Calculated properties

Task: estimate the TM result for the monoclinic SrRhBi(010) surface (P2₁/m, monoclinic) (11.3-Å-thick slab).
Answer: work function 3.4 eV

Task: estimate the HSE result for a neutral missing Sr atom (10-fold site) in tetragonal Sr₂OTe (P4/nmm, tetragonal) (32-atom supercell, referenced to the pure elements).
Answer: defect formation energy 6.0 eV

Task: estimate the LDA result for O replacing N in trigonal Hf₃Zr₃C₄N₂ (P3̄m1, trigonal) (substitution level 1/6).
Answer: density of states within about 0.4 eV of the Fermi level 0.200 states/eV per atom

Q: What does GGA-PBEsol give for Cs2PdTe2 (Pbam)?
A: The bulk modulus is 23 GPa.

Q: What does r²SCAN give for P substituting for Sb (site 4 of 4) in In5GaAs2Sb4 (Pm) (1 in 8)?
A: The density of states within about 0.4 eV of the Fermi level is 0.471 states/eV per atom.

Q: What does HSE give for the (110) surface of RbBaHgBi (F-43m) (11.9 Å film)?
A: The electron affinity is 1.9 eV.

Task: estimate the HSE06+D3(BJ) result for Ga replacing Pt (next to 6 S) in trigonal Sn₂Pt₂S₅Se₃ (P3m1, trigonal) (substitution level 1/6) (remark: doubtful: it includes the strain energy of another functional's geometry).
Answer: substitution energy -0.2 eV

Task: estimate the HISS result for the orthorhombic Cs₂AgCuO₄(010) surface (Amm2, orthorhombic) (13.0-Å-thick slab).
Answer: ionization energy 5.4 eV

Task: estimate the PET-MAD-S 1.6 (machine-learned potential) result for the (11-20) surface of InAl3N2P2 (P3m1) (5.3 Å film).
Answer: surface energy 0.6 J/m2

Q: What does r²SCAN give for La2NiAu2 (C2/m)?
A: The density of states within about 0.2 eV of the Fermi level is 0.569 states/eV per atom.

Task: estimate the HSE result for Y replacing Sc in cubic CaMgScIn (F4̄3m, cubic) (substitution level 1/8).
Answer: density of states within about 0.4 eV of the Fermi level 0.486 states/eV per atom

Task: estimate the LDA result for a neutral missing Y atom (site 2 of 3) in monoclinic Y₅ZrSb₆ (C2/m, monoclinic) (36-atom supercell, referenced to the pure elements) (remark: doubtful: it includes the strain energy of another functional's geometry).
Answer: defect formation energy 4.1 eV

Q: What does GGA-PBEsol give for neutral Fe on the S site in tetragonal FeNi₂S₄ (I4₁/amd, tetragonal) (simulation box of 28 atoms)?
A: The density of states within about 0.4 eV of the Fermi level is 0.584 states/eV per atom, the spin polarisation near the Fermi level is -8.68 %, the net spin moment of the cell is 4.815 μB and the largest spin moment on one atom is 3.059 μB.

Task: estimate the r²SCAN result for Al substituting for Sn in Ca6Sn2NS (Fm-3m) (1 in 8).
Answer: density of states within about 0.4 eV of the Fermi level 0.470 states/eV per atom

Task: estimate the HSE result for the rhombohedral Sn₃P₄(112̄0) surface (R3̄m, rhombohedral) (10.2-Å-thick slab) (remark: doubtful: it includes the strain energy of another functional's geometry).
Answer: surface energy 0.5 J/m2

Task: estimate the r²SCAN result for Ta replacing Hf in cubic HfFeZn₄ (F4̄3m, cubic) (substitution level 1/4) (remark: doubtful: the cells may be in different spin or electronic states, so their differences needn't come from the stated change).
Answer: substitution energy -0.4 eV

Q: What does r²SCAN give for monoclinic Au₈Ag₃ (C2/m, monoclinic)?
A: The lattice constant a is 9.241 Å, the lattice constant b is 4.106 Å, the lattice constant c is 10.48 Å, the density is 16.43 g/cm³, the mean distance to the nearest neighbour is 2.900 Å and the β of the conventional cell is 105.3 °.

Task: estimate the LDA result for a neutral missing Cl atom in orthorhombic Cs₂AgCl (Cmcm, orthorhombic) (simulation box of 40 atoms).
Answer: calculated gap between filled and empty levels 0.000 eV

Task: estimate the PBEsol+U result for the triclinic MgTiO₃(100) surface (P1̄, triclinic) (10.0-Å-thick slab).
Answer: electron affinity 1.5 eV

Q: What does vdW-DF3-opt1 give for Au replacing Ru in tetragonal YRu₂Ga₂B (P4/mmm, tetragonal) (substitution level 1/8)?
A: The density of states within about 0.4 eV of the Fermi level is 0.415 states/eV per atom.

Task: estimate the GGA-PBEsol result for Bi replacing S (site 1 of 4) in 8H-ZnS (substitution level 1/32).
Answer: substitution energy 3.7 eV

Task: estimate the GGA-PBEsol result for the orthorhombic NbRu₆Al₅(001) surface (Immm, orthorhombic) (19.1-Å-thick slab).
Answer: surface energy 2.5 J/m2

Q: What does HISS give for an ultrathin sheet of monoclinic TaMo₂S₆ (Cm, monoclinic) (1-layer)?
A: The density of states within about 0.2 eV of the Fermi level is 0.190 states/eV per atom.

Task: estimate the GGA-PBEsol result for chalcopyrite CuInS₂.
Answer: energy of formation -0.5 eV/atom
Experiment gives it a formation enthalpy of -221.7 kJ/mol.